DFT results

Li2TaNbO6 (R3); HSE06@PBE; calculated smallest direct gap: 5.506 eV
TiGe (F-43m); DFT-HSE06; calculated smallest direct gap: 0.578 eV
Mg2ZnS3 (P-3m1); GW (G0W0 from PBE); calculated smallest direct gap: 3.324 eV
sodium alanate (I4_1/a), -4.5% (001) biaxial strain; PBE+D3; calculated smallest direct gap: 4.704 eV
bromine trifluoride (Cmc2_1), -0.5% (001) biaxial strain; HSE06@PBE; calculated smallest direct gap: 4.044 eV
wurtzite indium phosphide (P6_3mc); WC; calculated smallest direct gap: 0.374 eV; vs experimental value: InP (P63mc): band gap = 1.42 eV (nanostructure, 300 K, photoluminescence)
ordered Sc0.5Al0.5N (P-6m2), [1-100]–[0001] shear strain: +3%; GW (G0W0 from PBE); calculated smallest direct gap: 2.703 eV
Ge5Si (P3m1); GW (G0W0 from PBEsol); calculated smallest direct gap: 0.970 eV